Formula & Symmetry & System & experiment & Functional & Result \\
\hline
TaW2Pb & Ama2 & - & - & PBEsol & electronic DOS in a window of about ±0.2 eV centered on the Fermi energy 0.481 states/eV per atom \\
AuAgCl6 & P312 & at p = 1 GPa & - & HSE06 & theoretical VBM–CBM gap 1.1 eV \\
SrAuCu4 & P-6m2 & - & - & PBEsol & E_f -0.2 eV per atom \\
MnFeCo6 & Cmmm & - & - & PET-OMat-S (machine-learned potential) & E_f 0.1 eV per atom \\
B5PAs2Sb2 & I-4m2 & - & - & PET-OMAD-S+D3(BJ) (machine-learned potential) & bulk modulus B 131 GPa \\
MnGe4S5 & I4 & spin polarisation off & - & rev-vdW-DF2 & theoretical VBM–CBM gap 0.0 eV \\
NbS2 & P-6m2 & +1.5% [11-20]/[1-100] shear strain & - & vdW-DF & electronic DOS in a window of about ±0.4 eV centered on the Fermi energy 0.720 states/eV per atom \\
Ga5AlN4As2 & Cm & - & - & PBEsol & electronic DOS in a window of about ±0.4 eV centered on the Fermi energy 0.107 states/eV per atom \\
Zr3VSb2As2 & P-6m2 & - & - & r2SCAN & E_f -0.9 eV per atom \\
LiAlSe2 & R3m & - & LiAlSe2 (Pna21): band gap 3.6 eV (powder, optical band gap) & PBE0 & theoretical smallest valence-to-conduction band gap at the same k-point 2.391 eV \\
Cs3KPd2H4 & Amm2 & - & - & PET-MAD-S 1.6+D3(BJ) (machine-learned potential) & Hill-averaged shear modulus GH 7.06 GPa; isotropic Young's modulus in the Voigt–Reuss–Hill (VRH) scheme 18.52 GPa; Poisson's ratio (Voigt–Reuss–Hill average) 0.312; longitudinal wave speed cL in a polycrystal 2.403 km/s; transverse elastic wave velocity in the polycrystal 1.257 km/s; Debye temperature (elastic) 144.5 K \\
Ti2MoCo6Ni3 & R3m & - & - & HSE06 & theoretical VBM–CBM gap 0.0 eV \\